DFT results

LiAgGa2S4 (space group I-42m, tetragonal) by r2SCAN+D3(BJ) => calculated band gap 1.92 eV
B6NP5 (space group P3m1) by sX-LDA => calculated smallest direct gap 1.400 eV
BiSeCl (space group Pmmn, orthorhombic) by HSE06+D3 => volume 30.5 Å³ per atom
CaAg3B (space group P-6m2, hexagonal) by r²SCAN => density 6.733 g/cm³, mean distance to the nearest neighbour 2.530 Å, lattice constant a 5.566 Å, lattice constant c 3.443 Å, mean distance from the Ag site to its 2 nearest neighbours 2.359 Å
Mo6Sn2O (space group Fm-3m) by PET-OMat-S (machine-learned potential) (remark: without LO-TO splitting) => highest zone-center phonon 346 cm⁻¹
Mg2Cd3SeTe4 (space group R3m), +1.6% biaxial strain in the (10-10) plane by HSE => lattice constant c 56.47 Å, density 4.782 g/cm³, mean distance to the nearest neighbour 2.763 Å, shortest distance from Cd to its first shell of neighbours 2.737 Å, longest distance from Cd to its first shell of neighbours 2.862 Å, strain normal to the (10-10) plane -1.514 %
Ga2AlNP2 (space group I-4m2, tetragonal), -3% uniaxial strain along [001] by HSE => calculated band gap 1.78 eV
TaMoGa (space group I4mm) by HSE => elastic Debye temperature 400.1 K
BaPtPb3 (space group I4mm) by HSE => volume 29.9 Å³ per atom
Be4Te3O (space group P-43m, cubic) by HSE => volume 17.4 Å³ per atom
ZrTaC (space group R3m), on the lattice of TiTaC by GGA-PBEsol => resistivity times mean free path, ρλ (in the basal plane) 10.52 10⁻¹⁶ Ω m², resistivity times mean free path, ρλ (along c) 8.259 10⁻¹⁶ Ω m²
Mg4SnTe5 (space group Immm, orthorhombic) by GGA-PBEsol => shear modulus (Hill average) 29.31 GPa, Young's modulus (Hill average) 73.33 GPa, Poisson's ratio (Hill average) 0.251, longitudinal speed of sound in a polycrystal 4.094 km/s, transverse speed of sound in a polycrystal 2.360 km/s, elastic Debye temperature 260.2 K
ZrNiCdAl (space group P-6m2, hexagonal), on the lattice of ZrNiAuAl by HSEsol => density of states within about 0.2 eV of the Fermi level 0.311 states/eV per atom
ordered Ga0.25Al0.75As (space group P-3m1, trigonal) by optB88-vdW => density of states within about 0.2 eV of the Fermi level 0.304 states/eV per atom
AgZn2InSe4 (space group I-42m, tetragonal), -1.5% biaxial strain in the (001) plane by rMGGAC => calculated band gap 1.68 eV
Hf2V3Co (space group R-3m, rhombohedral) by optPBE-vdW => volume 15.7 Å³ per atom
NiAs-type IrSb, +3.6% uniaxial strain along [1-100] by vdW-DF3-opt2 (remark: without LO-TO splitting) => highest zone-center phonon 175 cm⁻¹
Li3Cl2At (space group Imm2), +1.2% biaxial strain in the (001) plane by GGA-PBEsol => volume 24.2 Å³ per atom
LiSn2Cl5 (space group P1) by DFT-LDA => calculated band gap 2.34 eV
Ni2CuAl3 (space group Cmmm, orthorhombic), at 5 GPa by HSE => lowest optical phonon at the zone centre (negative if imaginary) 83.76 cm⁻¹
As2S3 (space group Pmn21) by HSE06+D3(BJ) => calculated band gap 2.80 eV; vs lab value: As2S3 (amorphous): optical gap 2.5 eV (absorption energy)
Ta2V3 (space group Fmmm, orthorhombic), at 12 GPa by HSE12s => lowest optical phonon at the zone centre (negative if imaginary) 43.12 cm⁻¹
Mo2IrRh (space group P4/mmm, tetragonal) by r²SCAN => lattice constant a 3.877 Å, lattice constant c 3.889 Å, density 13.83 g/cm³, mean distance to the nearest neighbour 2.741 Å
HfMnGa (space group I4mm, tetragonal) by r²SCAN => elastic constant C44 84.38 GPa, Poisson's ratio (Hill average) 0.301, longitudinal speed of sound in a polycrystal 4.836 km/s, transverse speed of sound in a polycrystal 2.580 km/s, elastic Debye temperature 345.7 K
CaBiO2I (space group I4mm, tetragonal) by HSE => onset of strong absorption (10 per μm) 3.550 eV, reflectance at 589 nm 14.88 %, refractive index at 589 nm 2.256, extinction coefficient at 589 nm 0.000, refractive index at 193 nm 2.499, extinction coefficient at 193 nm 1.231
KBe2BO3F2 (space group R32, rhombohedral) by r²SCAN => calculated band gap 6.95 eV; vs lab value: optical gap 8.45 eV (UV absorption edge)
Fe3In (space group Pm-3m, cubic) by MS-B86bl => volume 13.6 Å³ per atom
InSn (space group P-6m2, hexagonal) by GGA-PBEsol => density of states within about 0.2 eV of the Fermi level 0.534 states/eV per atom, mean Fermi velocity 12.22 10⁵ m/s, Drude plasma energy (mean over directions) 10.15 eV, Drude plasma energy (in the basal plane) 10.21 eV, Drude plasma energy (along c) 10.03 eV, resistivity times mean free path, ρλ (mean over directions) 6.704 10⁻¹⁶ Ω m²
BaAsF (space group Cmcm, orthorhombic), -1% biaxial strain in the (001) plane by HSEsol+SOC => volume 23.0 Å³ per atom
1T-HfSe2 (space group P-3m1), +3% shear strain between [1-100] and [0001] by HSE06+D3 => mean distance to the nearest neighbour 2.659 Å, shortest distance from Se to its first shell of neighbours 2.659 Å, longest distance from Se to its first shell of neighbours 2.661 Å
Al3P2As (space group Imm2, orthorhombic) by MVS (remark: doubtful) => electron effective mass 0.32 electron masses
V2IrCu (space group P4/mmm, tetragonal) by MACE-MPA-0 (machine-learned potential) => volume 13.5 Å³ per atom